{"formula": "Ti2MoNi", "sg": "No. 225", "xc": "rSCAN", "remark": "doubtful: it includes the strain energy of another functional's geometry", "ΔEf [eV per atom]": -0.29}
{"formula": "Co2PtSiO4", "sg": "No. 42", "xc": "PBEsol", "remark": "doubtful: it relaxed to a cell whose proportions differ from the given one's by over 8%", "ΔEf [eV per atom]": -0.98}
{"formula": "rhombohedral perovskite lanthanum gallate", "xc": "MS0", "ΔEf [eV per atom]": -2.89}
{"formula": "CsGdO2", "sg": "No. 194", "xc": "MACE-MPA-0 (machine-learned potential)", "ΔEf [eV per atom]": -2.71}
{"formula": "Rb2VSeCl5", "sg": "I4mm", "xc": "vdW-DF3-opt1", "ΔEf [eV per atom]": -1.58}
{"formula": "Mn4C2PSe", "sg": "No. 187", "xc": "MACE-MPA-0 (machine-learned potential)", "ΔEf [eV per atom]": -0.13}
{"formula": "HfReSe3Te", "sg": "No. 156", "xc": "rVV10", "ΔEf [eV per atom]": -0.51}
{"formula": "Y2Co2CSn2", "sg": "C2/m", "xc": "PBEsol", "ΔEf [eV per atom]": -0.53}
{"formula": "ordered Ta0.25Nb0.75N", "sg": "No. 8", "xc": "PBEsol", "ΔEf [eV per atom]": -1.35}
{"formula": "Ag2Cu5", "sg": "No. 139", "case": "started as Immm", "xc": "BEEF-vdW", "remark": "doubtful: it includes the strain energy of another functional's geometry", "ΔEf [eV per atom]": 0.08}
{"formula": "WAu8", "sg": "I4/mmm", "xc": "PBEsol", "ΔEf [eV per atom]": 0.23}
{"formula": "Ag2In3Bi", "sg": "No. 42", "xc": "BEEF-vdW", "ΔEf [eV per atom]": 0.01}
{"formula": "Cu4ZnSn", "sg": "No. 2", "xc": "r2SCAN", "ΔEf [eV per atom]": 0.03}
{"formula": "Pb2SnCdTe4", "sg": "C2/m", "xc": "r2SCAN", "remark": "doubtful: it includes the strain energy of another functional's geometry", "ΔEf [eV per atom]": -0.41}
{"formula": "PbZn4S5", "sg": "No. 139", "xc": "HSE06", "remark": "doubtful: it includes the strain energy of another functional's geometry", "ΔEf [eV per atom]": -0.49}
{"formula": "KS (dipotassium disulfide)", "sg": "No. 194", "case": "started as wurtzite", "xc": "PET-OMAD-S (machine-learned potential)", "ΔEf [eV per atom]": -0.20, "observed": "K2S2 (P-62m): formation enthalpy = -432 kJ/mol (powder, 298.15 K, National Bureau of Standards selected value from evaluated thermochemical measurements)"}
{"formula": "TaNiSi2", "sg": "No. 63", "xc": "r²SCAN+rVV10", "ΔEf [eV per atom]": -0.32}
{"formula": "Mn3Fe7Co2Pd2", "sg": "P4mm", "xc": "PBEsol", "remark": "doubtful", "ΔEf [eV per atom]": 0.05}
{"formula": "TiCo6Pt5", "sg": "No. 65", "xc": "SevenNet-l3i5 (machine-learned potential)", "ΔEf [eV per atom]": -0.26}
{"formula": "AuSnSb", "sg": "No. 156", "xc": "r2SCAN", "ΔEf [eV per atom]": -0.05}
{"formula": "Ir4PdNi", "sg": "No. 38", "xc": "r2SCAN", "ΔEf [eV per atom]": 0.12}
{"formula": "Ti2Sn", "sg": "No. 194", "xc": "SevenNet-0 (machine-learned potential)", "ΔEf [eV per atom]": -0.39}
{"formula": "Ni5ZnAl2", "sg": "Cmmm", "xc": "PET-OMat-S (machine-learned potential)", "ΔEf [eV per atom]": -0.46}
{"formula": "As2O3 (arsenic(III) oxide)", "sg": "No. 160", "xc": "vdW-DF2", "remark": "doubtful: it relaxed to a cell whose proportions differ from the given one's by over 8%", "ΔEf [eV per atom]": -1.30, "observed": "As2O3 (monoclinic, P21/c): formation enthalpy = -664 kJ/mol (298.15 K)"}
{"formula": "TaNiTe5", "sg": "No. 63", "xc": "r²SCAN+rVV10", "ΔEf [eV per atom]": -0.32}
{"formula": "MgHgSn2As4", "sg": "I-4", "xc": "MACE-MPA-0 (machine-learned potential)", "ΔEf [eV per atom]": -0.14}
{"formula": "MgBeSnPbAs4", "sg": "No. 5", "case": "C2 order", "xc": "PBEsol", "ΔEf [eV per atom]": -0.11}
{"formula": "BaPbSnBiO6", "sg": "No. 216", "xc": "WC", "remark": "doubtful: it includes the strain energy of another functional's geometry", "ΔEf [eV per atom]": -1.61}
{"formula": "ZnSnS3", "sg": "No. 148", "xc": "HSE06", "ΔEf [eV per atom]": -0.52}
{"formula": "Zr2CoIn8", "sg": "P4/mmm", "xc": "PBEsol", "ΔEf [eV per atom]": -0.21}
{"formula": "Ca2Au3As4", "sg": "No. 99", "xc": "PBEsol", "ΔEf [eV per atom]": -0.45}
{"formula": "Ba2SrTa2O8", "sg": "No. 166", "xc": "HSE06", "ΔEf [eV per atom]": -3.07}